Computed values

- monoclinic NiCo₂FeB₂ (#8), +1% (001) biaxial strain: PBE DOS within ~0.2 eV of EF 1.023 states/eV per atom, spin polarisation of the electronic states near the Fermi level -53.32 %, highest spin moment of any atom 2.103 μ_B, strain energy 1.323 meV/atom, mean in-plane stress σ∥ (positive = tensile) 3.013 GPa
- trigonal Zn₈S₅Se₃ (#156), -1% (0001) biaxial strain: r2SCAN electron effective mass m* 0.17 m_0
- monoclinic CuSbI₄ (#10): PBEsol+D3 (remark: doubtful) hole effective mass (harmonic mean over directions) 1.000 m_0
- CaSe (Fm-3m): PBE0 calculated lowest direct band-gap energy E_dir 5.082 eV; vs observed: smallest direct gap 4.9 eV